Calculated properties

| Formula | Symmetry | Case | Theory | Remark | Result | measured |
|---|---|---|---|---|---|---|
| BaPbZr2O6 | P4/mmm, No. 123 | - | SevenNet-l3i5 (machine-learned potential) | - | volume per atom 15.2 Å³/atom | - |
| SnSi3Ge4 | Amm2 | -1% biaxial strain in the (001) plane | PBE | - | distance from Ge to its farthest first-shell neighbor 2.601 Å; strain perpendicular to the (001) plane 0.708 % | - |
| ordered PbS0.2Te0.8 | I4/mmm, No. 139 | (001) biaxial strain, ε = -1.5% | PET-OMat-S (machine-learned potential) | - | volume per atom 33.0 Å³/atom | - |
| SrTaNO2 | Ama2, No. 40 | - | PBE | - | calculated band-gap energy 1.21 eV | SrTaNO2 (alloy, I4/mcm): band gap = 2.11 eV |
| Sc2InN3 | P-3m1, No. 164 | under uniaxial strain of -2% in the [0001] direction | CHGNet 0.3.0+D3(BJ) (machine-learned potential) | - | volume per atom 11.5 Å³/atom | - |
| ordered Cd0.5Hg0.5S | Cm, No. 8 | under uniaxial strain of -0.5% in the [100] direction | r2SCAN | - | distance from Cd to its farthest first-shell neighbor 2.553 Å; average strain perpendicular to the loading direction 0.188 % | - |
| NiCu | P-6m2, No. 187 | cell parameters taken from NiPt | r2SCAN | - | mean Fermi velocity ⟨v_F⟩ 3.324 10⁵ m/s; largest single-site spin moment (m_max) 0.557 μB | - |
| Ca3CrReSe7 | I4mm, No. 107 | - | PBEsol | - | density ρ 5.265 g/cm^3; ⟨d_NN⟩ 2.590 Å; a-axis lattice constant 4.259 Å; unit-cell parameter c 31.69 Å; average distance from the Cr site to its 5 nearest neighbors 2.414 Å | - |
| hexagonal zinc telluride | P63mc, No. 186 | - | Stillinger-Weber (force field) | without LO-TO splitting | top zone-centre optical mode 280 1/cm | ZnTe (F-43m): highest zone-centre phonon = 176.8 cm⁻¹ (inelastic neutron scattering at room temperature) |
| Mg2TiGeO6 | R3, No. 146 | (0001)-plane biaxial strain: +3.6%, cell clamped out of plane | RPBE | doubtful | hole eff. mass (directional harmonic avg.) 1.246 m_0 | - |
| HfTi3O8 | Cmmm | -0.75% uniaxial strain along [010] | PBEsol | - | a-axis lattice constant 6.547 Å; unit-cell edge length b 6.545 Å; unit-cell parameter c 6.040 Å; density ρ 5.776 g/cm^3; ⟨d_NN⟩ 1.959 Å; smallest first-neighbour distance of titanium 1.941 Å | - |
| cadmium(II) telluride | - | ε = +1% along [001], all other strain components zero | r2SCAN | without LO-TO splitting | top zone-centre optical mode 135 1/cm | unstrained CdTe (F-43m): highest zone-centre phonon = 141 cm⁻¹ (Raman scattering) |
| Ni6MnO8 | R-3m | +1% biaxial strain in the (0001) plane | PBE | - | a-axis lattice constant 5.983 Å; unit-cell parameter c 14.19 Å; density ρ 6.059 g/cm^3; ⟨d_NN⟩ 2.011 Å; smallest first-neighbour distance of nickel 2.085 Å; distance from Ni to its farthest first-shell neighbor 2.105 Å | - |
| MgRuAs2 | R3m | - | r2SCAN | - | density of states within about 0.2 eV of the Fermi energy 0.877 states/eV per atom; mean Fermi velocity ⟨v_F⟩ 3.368 10⁵ m/s | - |
| Li5TaO5 | C2/m | - | GW (G0W0 from PBE) | - | calculated direct band gap 5.998 eV | - |
| Ag3NaS2 | Ibam | on the lattice of Ag3CuS2 | PBEsol | - | calculated direct band gap 1.343 eV | - |
| PtPd2NiGe4 | Pm, No. 6 | under uniaxial strain of -1% in the [100] direction | PBE | - | a-axis lattice constant 5.628 Å; unit-cell edge length b 3.653 Å; unit-cell parameter c 6.210 Å; density ρ 9.848 g/cm^3; ⟨d_NN⟩ 2.467 Å; smallest first-neighbour distance of platinum 2.486 Å | - |
| ordered Sn0.5Ge0.5Se | - | 2D form, ε_biax = +1.2% in plane | PW91 | doubtful: the k-points may have missed a band edge, or a crossing of bands | effective mass of electrons 0.48 m_0 | - |
| indium metal | Pm-3m, No. 221 | - | r2SCAN | - | density of states within about 0.4 eV of the Fermi energy 0.529 states/eV per atom | - |
| Zn5S2Se2Te | I-4m2, No. 119 | under uniaxial strain of +2% in the [001] direction | PBEsol | - | calculated band-gap energy 1.00 eV | - |
| ZrNb2MoN4 | P2/m, No. 10 | - | PET-OMat-S (machine-learned potential) | - | G_VRH 156.8 GPa; E_Hill 396.2 GPa | - |
| hafnium(IV) sulfide | - | 2D form, +2% uniaxial strain along the shortest lattice vector | PET-OMat-S (machine-learned potential) | - | strain energy 3.328 meV/atom; σ_2D (uniaxial, tensile positive) 1.368 N/m | - |
| zirconium nitride bromide | - | 2D form, ε_biax = +1% in plane | TPSS | - | CBM depth below vacuum 4.63 eV | - |
| Sr2HfNbO6 | P4/mmm, No. 123 | under uniaxial strain of +1.5% in the [001] direction | PBE | - | average strain perpendicular to the loading direction -0.285 % | - |
| SnGeSi14 | P-42m | - | HSE06@PBE | - | calculated band-gap energy 0.87 eV | - |
| Cu6AlGe | Pmm2, No. 25 | (100) biaxial strain, ε = +2% | PBE | - | density of states within about 0.2 eV of the Fermi energy 0.283 states/eV per atom | - |
| ZnSiO3 | C2/m | - | PW91 | - | effective mass of electrons 0.31 m_0 | - |
| EuZnSiSe4 | Ama2, No. 40 | (010) biaxial strain, ε = +0.5% | PET-OMat-S (machine-learned potential) | - | volume per atom 26.8 Å³/atom | - |
| Ge2SiC | P-4m2, No. 115 | (001) biaxial strain, ε = +2% | PBE | - | calculated band-gap energy 0.00 eV | - |
| V2Te2P | - | 2D form | PBEsol | - | density of states within about 0.2 eV of the Fermi energy 0.601 states/eV per atom | - |
| Pt2MgCoO4 | P2/m, No. 10 | - | LDA | doubtful: it includes the strain energy of another functional's geometry | formation energy per atom -1.52 eV/atom | - |
| titanium aluminium carbide 312 MAX phase | - | under uniaxial strain of +3% in the [0001] direction | WC | - | volume per atom 12.8 Å³/atom | - |